* hexagonal MnSe in P63mc, #186: r2SCAN (remark: without scattering by spins) lattice thermal conductivity along the a axis at 300 K from the Boltzmann transport equation with r2SCAN 8.87 W/m-K, b-axis lattice thermal conductivity at 300 K from the Boltzmann transport equation with r2SCAN 8.87 W/m-K, lattice thermal conductivity κL in the c direction at 300 K from the phonon BTE with the r2SCAN functional 10.28 W/m-K, mean κ_lat at 300 K with no phonon–isotope scattering (r2SCAN phonon BTE) 9.48 W/m-K, LTC in the direction of easiest heat flow at 300 K from the phonon Boltzmann equation at the r2SCAN level 10.28 W/m-K
* MgPtTeO6 in P321: r2SCAN lattice thermal conductivity along the a axis at 300 K from the Boltzmann transport equation with r2SCAN 26.01 W/m-K, b-axis lattice thermal conductivity at 300 K from the Boltzmann transport equation with r2SCAN 26.01 W/m-K, lattice thermal conductivity κL in the c direction at 300 K from the phonon BTE with the r2SCAN functional 24.96 W/m-K, Λ50 at 300 K (phonon BTE, r2SCAN) 191.9 nm, mean κ_lat at 300 K with no phonon–isotope scattering (r2SCAN phonon BTE) 26.30 W/m-K, 4ph scattering rate Γ_4ph normalised by the total rate for heat-carrying modes at 300 K (BTE with r2SCAN force constants) 1.8 %
* BaMgHgSb2 in P3m1: r2SCAN+rVV10 (remark: without scattering by electrons) lattice thermal conductivity along the a axis at 300 K from the Boltzmann transport equation with r2SCAN 1.71 W/m-K, b-axis lattice thermal conductivity at 300 K from the Boltzmann transport equation with r2SCAN 1.71 W/m-K, lattice thermal conductivity κL in the c direction at 300 K from the phonon BTE with the r2SCAN functional 1.02 W/m-K, mean κ_lat at 300 K with no phonon–isotope scattering (r2SCAN phonon BTE) 1.50 W/m-K, LTC in the direction of easiest heat flow at 300 K from the phonon Boltzmann equation at the r2SCAN level 1.71 W/m-K
* monoclinic Al7YN8 in Cm, #8: r2SCAN lattice thermal conductivity along the a axis at 300 K from the Boltzmann transport equation with r2SCAN 39.45 W/m-K, b-axis lattice thermal conductivity at 300 K from the Boltzmann transport equation with r2SCAN 42.90 W/m-K, lattice thermal conductivity κL in the c direction at 300 K from the phonon BTE with the r2SCAN functional 40.85 W/m-K, Λ50 at 300 K (phonon BTE, r2SCAN) 123.3 nm, mean κ_lat at 300 K with no phonon–isotope scattering (r2SCAN phonon BTE) 41.02 W/m-K, 4ph scattering rate Γ_4ph normalised by the total rate for heat-carrying modes at 300 K (BTE with r2SCAN force constants) 2.0 %
* monoclinic GaCsP2 in P21/c, #14: r2SCAN lattice thermal conductivity along the a axis at 300 K from the Boltzmann transport equation with r2SCAN 2.61 W/m-K, b-axis lattice thermal conductivity at 300 K from the Boltzmann transport equation with r2SCAN 2.39 W/m-K, lattice thermal conductivity κL in the c direction at 300 K from the phonon BTE with the r2SCAN functional 0.77 W/m-K, Λ50 at 300 K (phonon BTE, r2SCAN) 17.6 nm, mean κ_lat at 300 K with no phonon–isotope scattering (r2SCAN phonon BTE) 1.90 W/m-K, 4ph scattering rate Γ_4ph normalised by the total rate for heat-carrying modes at 300 K (BTE with r2SCAN force constants) 7.9 %
* monoclinic Ga4BaO7 in C2/c, #15: r2SCAN lattice thermal conductivity along the a axis at 300 K from the Boltzmann transport equation with r2SCAN 3.99 W/m-K, b-axis lattice thermal conductivity at 300 K from the Boltzmann transport equation with r2SCAN 3.70 W/m-K, lattice thermal conductivity κL in the c direction at 300 K from the phonon BTE with the r2SCAN functional 6.09 W/m-K, Λ50 at 300 K (phonon BTE, r2SCAN) 54.9 nm, mean κ_lat at 300 K with no phonon–isotope scattering (r2SCAN phonon BTE) 4.64 W/m-K, 4ph scattering rate Γ_4ph normalised by the total rate for heat-carrying modes at 300 K (BTE with r2SCAN force constants) 12.3 %
* monoclinic AlCdCuTe3 in Cm, #8: r2SCAN+rVV10 lattice thermal conductivity along the a axis at 300 K from the Boltzmann transport equation with r2SCAN 5.00 W/m-K, b-axis lattice thermal conductivity at 300 K from the Boltzmann transport equation with r2SCAN 6.36 W/m-K, lattice thermal conductivity κL in the c direction at 300 K from the phonon BTE with the r2SCAN functional 5.23 W/m-K, Λ50 at 300 K (phonon BTE, r2SCAN) 135.8 nm, mean κ_lat at 300 K with no phonon–isotope scattering (r2SCAN phonon BTE) 5.62 W/m-K, 4ph scattering rate Γ_4ph normalised by the total rate for heat-carrying modes at 300 K (BTE with r2SCAN force constants) 17.8 %
* tetragonal BaLi2SiS4 in I-42m, #121: r2SCAN lattice thermal conductivity along the a axis at 300 K from the Boltzmann transport equation with r2SCAN 3.28 W/m-K, b-axis lattice thermal conductivity at 300 K from the Boltzmann transport equation with r2SCAN 3.28 W/m-K, lattice thermal conductivity κL in the c direction at 300 K from the phonon BTE with the r2SCAN functional 2.97 W/m-K, Λ50 at 300 K (phonon BTE, r2SCAN) 32.6 nm, mean κ_lat at 300 K with no phonon–isotope scattering (r2SCAN phonon BTE) 3.21 W/m-K, 4ph scattering rate Γ_4ph normalised by the total rate for heat-carrying modes at 300 K (BTE with r2SCAN force constants) 5.9 %
* hexagonal La4BaSi3O13 in P-6, #174: r2SCAN lattice thermal conductivity along the a axis at 300 K from the Boltzmann transport equation with r2SCAN 2.15 W/m-K, b-axis lattice thermal conductivity at 300 K from the Boltzmann transport equation with r2SCAN 2.15 W/m-K, lattice thermal conductivity κL in the c direction at 300 K from the phonon BTE with the r2SCAN functional 1.83 W/m-K, Λ50 at 300 K (phonon BTE, r2SCAN) 39.7 nm, mean κ_lat at 300 K with no phonon–isotope scattering (r2SCAN phonon BTE) 2.05 W/m-K, 4ph scattering rate Γ_4ph normalised by the total rate for heat-carrying modes at 300 K (BTE with r2SCAN force constants) 10.9 %
* tetragonal ordered Hg0.5Zn0.5Se in I-42d, #122: r2SCAN lattice thermal conductivity along the a axis at 300 K from the Boltzmann transport equation with r2SCAN 0.99 W/m-K, b-axis lattice thermal conductivity at 300 K from the Boltzmann transport equation with r2SCAN 0.99 W/m-K, lattice thermal conductivity κL in the c direction at 300 K from the phonon BTE with the r2SCAN functional 1.15 W/m-K, Λ50 at 300 K (phonon BTE, r2SCAN) 30.5 nm, mean κ_lat at 300 K with no phonon–isotope scattering (r2SCAN phonon BTE) 1.05 W/m-K, 4ph scattering rate Γ_4ph normalised by the total rate for heat-carrying modes at 300 K (BTE with r2SCAN force constants) 31.0 %
* trigonal LaSbSiO6 in P-31c, #163: r2SCAN lattice thermal conductivity along the a axis at 300 K from the Boltzmann transport equation with r2SCAN 8.97 W/m-K, b-axis lattice thermal conductivity at 300 K from the Boltzmann transport equation with r2SCAN 8.97 W/m-K, lattice thermal conductivity κL in the c direction at 300 K from the phonon BTE with the r2SCAN functional 6.32 W/m-K, Λ50 at 300 K (phonon BTE, r2SCAN) 23.7 nm, mean κ_lat at 300 K with no phonon–isotope scattering (r2SCAN phonon BTE) 8.11 W/m-K, 4ph scattering rate Γ_4ph normalised by the total rate for heat-carrying modes at 300 K (BTE with r2SCAN force constants) 3.4 %
* ZnCoS2 in Pmc21: r2SCAN (remark: without scattering by spins) lattice thermal conductivity along the a axis at 300 K from the Boltzmann transport equation with r2SCAN 35.77 W/m-K, b-axis lattice thermal conductivity at 300 K from the Boltzmann transport equation with r2SCAN 33.01 W/m-K, lattice thermal conductivity κL in the c direction at 300 K from the phonon BTE with the r2SCAN functional 32.37 W/m-K, mean κ_lat at 300 K with no phonon–isotope scattering (r2SCAN phonon BTE) 35.93 W/m-K, LTC in the direction of easiest heat flow at 300 K from the phonon Boltzmann equation at the r2SCAN level 35.77 W/m-K
* Tb4FeCr3O12 in P2/m: r2SCAN+rVV10 (remark: without scattering by spins) lattice thermal conductivity along the a axis at 300 K from the Boltzmann transport equation with r2SCAN 10.82 W/m-K, b-axis lattice thermal conductivity at 300 K from the Boltzmann transport equation with r2SCAN 15.06 W/m-K, lattice thermal conductivity κL in the c direction at 300 K from the phonon BTE with the r2SCAN functional 9.11 W/m-K, mean κ_lat at 300 K with no phonon–isotope scattering (r2SCAN phonon BTE) 11.70 W/m-K, LTC in the direction of easiest heat flow at 300 K from the phonon Boltzmann equation at the r2SCAN level 15.06 W/m-K
* rhombohedral Ga4CdSb4Se in R3m, #160: r2SCAN+rVV10 lattice thermal conductivity along the a axis at 300 K from the Boltzmann transport equation with r2SCAN 12.88 W/m-K, b-axis lattice thermal conductivity at 300 K from the Boltzmann transport equation with r2SCAN 12.88 W/m-K, lattice thermal conductivity κL in the c direction at 300 K from the phonon BTE with the r2SCAN functional 7.54 W/m-K, Λ50 at 300 K (phonon BTE, r2SCAN) 118.1 nm, mean κ_lat at 300 K with no phonon–isotope scattering (r2SCAN phonon BTE) 11.31 W/m-K, 4ph scattering rate Γ_4ph normalised by the total rate for heat-carrying modes at 300 K (BTE with r2SCAN force constants) 17.8 %
* Mg3CdSe4 in P-43m: r2SCAN+rVV10 lattice thermal conductivity along the a axis at 300 K from the Boltzmann transport equation with r2SCAN 8.50 W/m-K, b-axis lattice thermal conductivity at 300 K from the Boltzmann transport equation with r2SCAN 8.50 W/m-K, lattice thermal conductivity κL in the c direction at 300 K from the phonon BTE with the r2SCAN functional 8.50 W/m-K, Λ50 at 300 K (phonon BTE, r2SCAN) 92.7 nm, mean κ_lat at 300 K with no phonon–isotope scattering (r2SCAN phonon BTE) 8.86 W/m-K, 4-phonon to total scattering rate ratio τ_4ph⁻¹/τ_tot⁻¹ for heat-carrying modes at 300 K (r2SCAN with dispersion correction) 17 %
* monoclinic AlMgKAs2 in P21/c, #14: r2SCAN lattice thermal conductivity along the a axis at 300 K from the Boltzmann transport equation with r2SCAN 5.46 W/m-K, b-axis lattice thermal conductivity at 300 K from the Boltzmann transport equation with r2SCAN 5.11 W/m-K, lattice thermal conductivity κL in the c direction at 300 K from the phonon BTE with the r2SCAN functional 1.90 W/m-K, Λ50 at 300 K (phonon BTE, r2SCAN) 30.8 nm, mean κ_lat at 300 K with no phonon–isotope scattering (r2SCAN phonon BTE) 4.19 W/m-K, 4ph scattering rate Γ_4ph normalised by the total rate for heat-carrying modes at 300 K (BTE with r2SCAN force constants) 10.0 %
* monoclinic ScP3O9 in Cc, #9: r2SCAN lattice thermal conductivity along the a axis at 300 K from the Boltzmann transport equation with r2SCAN 1.72 W/m-K, b-axis lattice thermal conductivity at 300 K from the Boltzmann transport equation with r2SCAN 1.58 W/m-K, lattice thermal conductivity κL in the c direction at 300 K from the phonon BTE with the r2SCAN functional 1.69 W/m-K, Λ50 at 300 K (phonon BTE, r2SCAN) 8.9 nm, mean κ_lat at 300 K with no phonon–isotope scattering (r2SCAN phonon BTE) 1.59 W/m-K, 4ph scattering rate Γ_4ph normalised by the total rate for heat-carrying modes at 300 K (BTE with r2SCAN force constants) 34.6 %
* hexagonal Gd2O3 in P-3m1: r2SCAN (remark: without scattering by spins) lattice thermal conductivity along the a axis at 300 K from the Boltzmann transport equation with r2SCAN 5.08 W/m-K, b-axis lattice thermal conductivity at 300 K from the Boltzmann transport equation with r2SCAN 5.08 W/m-K, lattice thermal conductivity κL in the c direction at 300 K from the phonon BTE with the r2SCAN functional 4.82 W/m-K, mean κ_lat at 300 K with no phonon–isotope scattering (r2SCAN phonon BTE) 5.01 W/m-K, LTC in the direction of easiest heat flow at 300 K from the phonon Boltzmann equation at the r2SCAN level 5.08 W/m-K [observed: Gd2O3 (Ia-3): thermal conductivity = 0.1 W/(cm K)]
* hexagonal GaSe in P-6m2, #187: r2SCAN+rVV10 lattice thermal conductivity along the a axis at 300 K from the Boltzmann transport equation with r2SCAN 25.70 W/m-K, b-axis lattice thermal conductivity at 300 K from the Boltzmann transport equation with r2SCAN 25.70 W/m-K, lattice thermal conductivity κL in the c direction at 300 K from the phonon BTE with the r2SCAN functional 1.69 W/m-K, Λ50 at 300 K (phonon BTE, r2SCAN) 132.6 nm, mean κ_lat at 300 K with no phonon–isotope scattering (r2SCAN phonon BTE) 18.63 W/m-K, 4ph scattering rate Γ_4ph normalised by the total rate for heat-carrying modes at 300 K (BTE with r2SCAN force constants) 10.1 % [observed: thermal conductivity = 16.2 W/(m K) (single crystal, in the basal plane, 300 K, read from curves of Guseinov & Rasulov 1966), thermal conductivity = 2 W/(m K) (single crystal, along c, 300 K, read from curves of Guseinov & Rasulov 1966)]
* trigonal InSiS3 in P-31m, #162: r2SCAN+rVV10 lattice thermal conductivity along the a axis at 300 K from the Boltzmann transport equation with r2SCAN 6.88 W/m-K, b-axis lattice thermal conductivity at 300 K from the Boltzmann transport equation with r2SCAN 6.88 W/m-K, lattice thermal conductivity κL in the c direction at 300 K from the phonon BTE with the r2SCAN functional 2.13 W/m-K, Λ50 at 300 K (phonon BTE, r2SCAN) 93.2 nm, mean κ_lat at 300 K with no phonon–isotope scattering (r2SCAN phonon BTE) 5.33 W/m-K, 4ph scattering rate Γ_4ph normalised by the total rate for heat-carrying modes at 300 K (BTE with r2SCAN force constants) 6.0 %
* monoclinic Zn3P2O8 in P21/c, #14: r2SCAN lattice thermal conductivity along the a axis at 300 K from the Boltzmann transport equation with r2SCAN 2.54 W/m-K, b-axis lattice thermal conductivity at 300 K from the Boltzmann transport equation with r2SCAN 2.48 W/m-K, lattice thermal conductivity κL in the c direction at 300 K from the phonon BTE with the r2SCAN functional 2.03 W/m-K, Λ50 at 300 K (phonon BTE, r2SCAN) 16.1 nm, mean κ_lat at 300 K with no phonon–isotope scattering (r2SCAN phonon BTE) 2.36 W/m-K, 4ph scattering rate Γ_4ph normalised by the total rate for heat-carrying modes at 300 K (BTE with r2SCAN force constants) 8.0 %
* rhombohedral Al4Mn5CdAs4Se6 in R3m, #160: r2SCAN (remark: without scattering by spins) lattice thermal conductivity along the a axis at 300 K from the Boltzmann transport equation with r2SCAN 9.33 W/m-K, b-axis lattice thermal conductivity at 300 K from the Boltzmann transport equation with r2SCAN 9.33 W/m-K, lattice thermal conductivity κL in the c direction at 300 K from the phonon BTE with the r2SCAN functional 3.68 W/m-K, mean κ_lat at 300 K with no phonon–isotope scattering (r2SCAN phonon BTE) 7.53 W/m-K, LTC in the direction of easiest heat flow at 300 K from the phonon Boltzmann equation at the r2SCAN level 9.33 W/m-K
* Hf2Se3S3 in Pm: r2SCAN+rVV10 lattice thermal conductivity along the a axis at 300 K from the Boltzmann transport equation with r2SCAN 7.06 W/m-K, b-axis lattice thermal conductivity at 300 K from the Boltzmann transport equation with r2SCAN 16.47 W/m-K, lattice thermal conductivity κL in the c direction at 300 K from the phonon BTE with the r2SCAN functional 1.23 W/m-K, Λ50 at 300 K (phonon BTE, r2SCAN) 72.0 nm, mean κ_lat at 300 K with no phonon–isotope scattering (r2SCAN phonon BTE) 8.35 W/m-K, 4ph scattering rate Γ_4ph normalised by the total rate for heat-carrying modes at 300 K (BTE with r2SCAN force constants) 6.0 %
* Sr4SiAs4 in P-43n: r2SCAN+rVV10 lattice thermal conductivity along the a axis at 300 K from the Boltzmann transport equation with r2SCAN 2.24 W/m-K, b-axis lattice thermal conductivity at 300 K from the Boltzmann transport equation with r2SCAN 2.24 W/m-K, lattice thermal conductivity κL in the c direction at 300 K from the phonon BTE with the r2SCAN functional 2.24 W/m-K, Λ50 at 300 K (phonon BTE, r2SCAN) 67.4 nm, mean κ_lat at 300 K with no phonon–isotope scattering (r2SCAN phonon BTE) 2.24 W/m-K, 4ph scattering rate Γ_4ph normalised by the total rate for heat-carrying modes at 300 K (BTE with r2SCAN force constants) 3.0 %